DFT results

We ran DFT (PBEsol) on RuIrSi4 [R-3m] (under biaxial strain of +1% in the (0001) plane) and found that its average DOS within approximately ±0.2 eV of the Fermi level is 0.535 states/eV per atom.

In the lab, Co (cubic close-packed (fcc), nanocrystalline, Fm-3m) shows an ordered moment of 1.8 μB (film, 21.6 nm, for Co, 300 K, SQUID magnetometry). When fcc Co is calculated with DFT-LDA, the average DOS within approximately ±0.2 eV of the Fermi level is 1.101 states/eV per atom, the average Fermi velocity is 3.855 10⁵ m/s, the spin polarisation near the Fermi level is -72.50 % and the maximum spin magnetic moment on a single atom is 1.650 μB.

In the lab, TbCoGa5 (P4/mmm) shows a = 4.217, c = 6.809 Å (HoCoGa5 type). When TbCoGa5 [P4/mmm] is calculated with DFT (PBE), the a is 4.236 angstrom, the c-axis lattice parameter is 6.800 angstrom, the crystallographic density D_x is 7.708 g cm⁻³, the average nearest-neighbor distance ⟨d_NN⟩ is 2.626 angstrom, the d_min(Co–first shell) is 2.482 angstrom and the maximum distance from Co to its first-shell neighbors is 2.482 angstrom.

When VSSe [P63mc] is calculated with PBE+D3(BJ), the formation energy per atom is -0.83 eV/atom.

We ran r2SCAN+D4 on an atomically thin sheet of Al2SeS (ε_biax = +3% in plane) (remark: doubtful) and found that its direction-averaged hole mass m_h (harmonic mean) is 2.581 m₀.

In experiments on Ti (α, P63/mmc), the bulk modulus is 108.4 GPa. We ran SevenNet-l3i5 (machine-learned potential) on Ti [Fm-3m] and found that its bulk modulus B_0 is 111 GPa.

When H-phase Ti2AlN (under biaxial strain of -2% in the (0001) plane) is calculated with PET-MAD-S 1.6 (machine-learned potential), the mean atomic volume is 12.8 Å3/atom.

When AlB3N4 [Imm2] is calculated with PBE0@PBE, the theoretical E_g is 4.63 eV.

When Sn2GeSiO8 [P2/m] (+3% biaxial strain in the (001) plane) is calculated with DFT (PBE), the conduction-band effective mass is 0.21 m₀.

When PtRuGeSi [P4mm] is calculated with DFT (PBEsol), the mean atomic volume is 14.4 Å3/atom.

We ran SCAN on Sr2HfRuO6 [I4/m] (+2.4% strain applied along the [100] axis) (remark: doubtful) and found that its strain energy is 4.586 meV atom⁻¹ and its uniaxial tensile stress (negative in compression) is 4.956 GPa.

When WO3 (P4/ncc) is measured, the volume is 13.74 Å³/atom (diffraction). When tetragonal WO3 [P4/ncc] is calculated with DFT (PBE), the mean atomic volume is 14.2 Å3/atom.

We ran PBE+U on NaLi3Fe4O8 [P-1] and found that its maximum spin magnetic moment on a single atom is 4.270 μB.

We ran PBE+U on Cs6Mn2O5 [P42/mnm] and found that its net spin moment is 0.00 Bohr magnetons per atom.

We ran DFT (PBEsol) on BaSrTi2O6 [Fm-3m] (under biaxial strain of +1.5% in the (001) plane) and found that its mean atomic volume is 12.4 Å3/atom.

We ran DFT (PBE) on YSc6InN8 [C2/m] and found that its formation energy per atom is -1.57 eV/atom.

When SnSi3O8 [R3m] is calculated with SevenNet-0 (machine-learned potential), the lowest zone-center optical phonon frequency (negative if imaginary) is -197.3 cm-1.

We ran PET-MAD-S 1.6 (machine-learned potential) on an atomically thin sheet of WMoSe4 (ε_biax = +2% in plane) and found that its lowest zone-center optical phonon frequency (negative if imaginary) is 98.68 cm-1.

When PdAuSn8 [C222] (under biaxial strain of +1.6% in the (010) plane) is calculated with DFT (PBEsol), the average DOS within approximately ±0.2 eV of the Fermi level is 0.381 states/eV per atom and the average in-plane normal stress (+ tensile, − compressive) is 1.626 GPa.

When NiAg11Sn3Sb [Pm] (-2% biaxial strain in the (100) plane) is calculated with DFT (r2SCAN), the mean atomic volume is 18.3 Å3/atom.

When Zr3NbMo2N6 [Cm] (under biaxial strain of +1% in the (010) plane) is calculated with r2SCAN+rVV10, the theoretical E_g is 0.00 eV.

We ran DFT (PBE) on NaInF4 [R-3m] and found that its lowest zone-center optical phonon frequency (negative if imaginary) is 119.7 cm-1.

We ran DFT (PBE) on CrNbO2S2 [Cmmm] and found that its crystallographic density D_x is 4.612 g cm⁻³, its average nearest-neighbor distance ⟨d_NN⟩ is 2.134 angstrom, its a is 6.543 angstrom, its cell length b is 8.530 angstrom, its c-axis lattice parameter is 3.110 angstrom and its Nb-site bond length averaged over the 2 nearest neighbours is 2.019 angstrom.

In the lab, PbS0.5Se0.5 (alloy, Fm-3m) shows a band gap of 0.33 eV (300 K). We ran hybrid DFT (HSE06) on Pb2SSe [P4/nmm] and found that its theoretical E_g is 0.84 eV.

We ran DFT-LDA on BiSbTe3 [P21/m] (remark: doubtful: it includes the strain energy of another functional's geometry) and found that its energy difference ΔE with respect to the P2/m ordered configuration is -0.514 meV atom⁻¹.

When Ba2PbSn3O9 [P4/mmm] (at 2.5 GPa) is calculated with DFT (r2SCAN), the a is 4.098 angstrom, the c-axis lattice parameter is 12.29 angstrom, the crystallographic density D_x is 7.904 g cm⁻³, the average nearest-neighbor distance ⟨d_NN⟩ is 2.213 angstrom, the d_min(Ba–first shell) is 2.898 angstrom and the maximum distance from Ba to its first-shell neighbors is 2.910 angstrom.

We ran DFT (PBEsol) on an atomically thin sheet of SnHfSSe3 (remark: doubtful) and found that its workfunction is 5.91 eV.

When SnSi3C4 [P3m1] is calculated with revTPSS, the mean atomic volume is 11.7 Å3/atom.

Experimentally, unstrained Zr2Ag (MoSi2 type, I4/mmm) has a = 3.246, c = 12.004 Å. When Zr2Ag [I4/mmm] (+2% strain applied along the [100] axis) is calculated with DFT (PBE), the c-axis lattice parameter is 11.92 angstrom, the crystallographic density D_x is 7.433 g cm⁻³, the average nearest-neighbor distance ⟨d_NN⟩ is 3.037 angstrom, the d_min(Ag–first shell) is 3.037 angstrom, the maximum distance from Ag to its first-shell neighbors is 3.328 angstrom and the mean lateral strain ε_lat is -0.689 %.

In experiments on GeS (Pnma), the band gap is 1.65 eV. When orthorhombic GeS [Pnma] is calculated with PBE0, the theoretical E_g is 2.46 eV.

We ran r2SCAN+rVV10 on In3SbTe6 [R3m] and found that its average DOS within approximately ±0.2 eV of the Fermi level is 0.204 states/eV per atom.

We ran DFT (r2SCAN) on an atomically thin sheet of MoTe2 (ε_biax = +6% in plane) and found that its average DOS within approximately ±0.2 eV of the Fermi level is 0.325 states/eV per atom, its strain energy is 86.19 meV atom⁻¹ and its average in-plane stress (tensile positive) is 5.264 N/m.